First-principles data

GLLB-SC predicts that Li8HfO6 (R-3) (at 9 GPa) has a computed energy gap of 9.10 eV.
DFT-PBE predicts that rhombohedral NiFe (No. 166) has a net magnetization of 1.60 μ_B/atom. Experimentally, Fe0.5Ni0.5 (alloy, Fm-3m) has a saturation moment per atom of 1.56 μB (single crystal, 300 K, disordered, volume magnetization).
DFT (LDA) predicts that Si (Ia-3) (-1% biaxial strain in the (001) plane) has an atomic volume of 17.6 Å³/atom. As measured, unstrained Si (Ia-3) has a volume of 18.26 Å³/atom (diffraction).
DFT-PBEsol predicts that tetragonal RbBi (No. 123) has a DOS within ~0.2 eV of E_F of 0.398 states/eV per atom, an average Fermi velocity of 9.556 10⁵ m/s, a Drude ħω_p (rms average over x, y and z) of 5.858 eV, an ab-plane unscreened plasma frequency of 7.059 eV, a c-axis Drude plasma frequency of 1.807 eV and a product of resistivity and electron mean free path, averaged over directions of 17.16 10⁻¹⁶ Ω m².
PET-OMat-S (machine-learned potential) gives hcp Sn (No. 194) (remark: without LO-TO splitting) a top zone-centre optical mode of 89 cm^-1. In experiments on Sn (beta-Sn, body-centred tetragonal, I41/amd), the highest zone-centre phonon is 125.1 cm⁻¹ (300 K, Raman scattering).
PBE0 gives zinc-blende GaP (F-43m) (remark: doubtful: the step to a band edge, which was taken from another method's bands, may not hold here) a computed energy gap of 3.02 eV. In experiments on it, the band gap is 2.26 eV (cubic, 300 K).
DFT (LDA) gives tetragonal LiCrNbO4 (No. 95) a net magnetization of 0.52 μ_B/atom.
DFT (LDA) predicts that CoPtPdMn (Pmmm) (-2.4% uniaxial strain along [010], other dimensions held) has a DOS within ~0.4 eV of E_F of 1.203 states/eV per atom and a largest local magnetic moment (spin contribution) of 3.276 Bohr magnetons.
SevenNet-l3i5 (machine-learned potential) gives NaTl-type LiAl a formation energy from the elements of -0.20 eV atom⁻¹. Experiment gives it a formation enthalpy of -13 kcal/mol, or -0.282 eV/atom (298 K).
DFT-PBEsol predicts that a sheet of SnPtS4 has a lattice constant a of 3.592 Å, a b-axis length of 6.205 Å, a mean distance to the closest neighbouring atom of 2.413 Å and a thickness between the outermost atoms of 2.799 Å.
DFT (r2SCAN) predicts that hexagonal RuSi (No. 194) (remark: doubtful: it includes the strain energy of another functional's geometry) has a relative total energy (P213 phase taken as zero) of 245.9 meV atom⁻¹.
PBE+D3(BJ) gives hexagonal WReS2Se2 (No. 187) (P = 6 GPa) a spin polarization near the Fermi level of 8.32 % and a largest local magnetic moment (spin contribution) of 0.330 Bohr magnetons.